DFT results

PET-OMat-S (machine-learned potential) gives Ga2AlP2As (P-3m1) a bulk modulus of 81 GPa.

Experimentally, GaCuO2 (delafossite, R-3m) has a bulk modulus of 202 GPa (powder). r2SCAN meta-GGA gives GaCuO2 (No. 12) a bulk modulus of 174 GPa.

PET-OMAD-S+D3(BJ) (machine-learned potential) gives MgHg2Zn3Te6 (P3m1) a bulk modulus of 47 GPa.

DFT (PBEsol) predicts that Hf2O (No. 164) has a bulk modulus of 193 GPa.

DFT (PBEsol) gives TaVCN (No. 164) a bulk modulus of 316 GPa.

DFT (PBEsol) gives Hg2Zn3S3Se2 (R3m) a bulk modulus of 63 GPa.

DFT (PBEsol) predicts that Li2PbSnCl6 (No. 146) has a bulk modulus of 20 GPa.

MACE-MPA-0 (machine-learned potential) gives Ru2CuAl (No. 47) a bulk modulus of 212 GPa.

HISS predicts that ordered BeMgS0.5Te1.5 (No. 25) has a bulk modulus of 55 GPa.

DFT-LDA predicts that B2 AlPt has a bulk modulus of 212 GPa.

HSE06 hybrid DFT predicts that LaZnCd (P63/mmc) has a bulk modulus of 47 GPa.

PET-MAD-S 1.6 (machine-learned potential) predicts that HfCu3Se2S2 (No. 35) has a bulk modulus of 33 GPa.

MACE-MPA-0 (machine-learned potential) predicts that ordered Hf0.5Ti0.5WSi2 (No. 6) (remark: doubtful: it relaxed to a cell whose proportions differ from the given one's by over 8%) has a bulk modulus of 165 GPa.

DFT (PBEsol) gives RbLiZrF6 (P312) a bulk modulus of 24 GPa.

DFT (PBEsol) gives K2CdGeO4 (No. 82) a bulk modulus of 50 GPa.

PET-OMat-S (machine-learned potential) gives TaB3 (C2/m) a bulk modulus of 212 GPa.

MACE-MPA-0 (machine-learned potential) predicts that SnSi5 (No. 12) has a bulk modulus of 82 GPa.

DFT (PBEsol) gives V2Cu3Pd3 (No. 21) (remark: not the ground state) a bulk modulus of 197 GPa.

PET-MAD-S 1.6 (machine-learned potential) predicts that Ga2S2Te (Cc) has a bulk modulus of 31 GPa.

r2SCAN meta-GGA gives La3EuPo4 (Pm-3m) a bulk modulus of 47 GPa.

MACE-MPA-0 (machine-learned potential) gives K2ScInCl6 (No. 148) a bulk modulus of 15 GPa.

PET-OMAD-S+D3(BJ) (machine-learned potential) gives ordered WSe0.5S0.5Te (No. 1) a bulk modulus of 68 GPa.

Stillinger-Weber (force field) predicts that ordered Hg0.4Zn0.6Se0.4Te0.6 (No. 160) has a bulk modulus of 54 GPa.

MACE-MPA-0 (machine-learned potential) gives BaLaCuO4 (No. 107) a bulk modulus of 90 GPa.

DFT (PBEsol) gives SrZrAs2O8 (No. 12) a bulk modulus of 53 GPa.

MACE-MPA-0 (machine-learned potential) predicts that KGeSb (P3m1) has a bulk modulus of 28 GPa.

HISS gives Au2CuVTe4 (No. 111) a bulk modulus of 29 GPa.

r2SCAN meta-GGA predicts that Ni2Cu2Al (No. 139) has a bulk modulus of 179 GPa.

DFT (PBEsol) predicts that BaCaMgAu2 (No. 119) has a bulk modulus of 45 GPa.

r2SCAN meta-GGA gives ordered Ba0.5Sr1.5SnTe3 (No. 8) a bulk modulus of 34 GPa.

PET-OMat-S (machine-learned potential) gives EuPtSn2Si (I4mm) a bulk modulus of 76 GPa.

PET-OMAD-S (machine-learned potential) gives ordered Zn0.5Hg0.5S (No. 31) a bulk modulus of 57 GPa.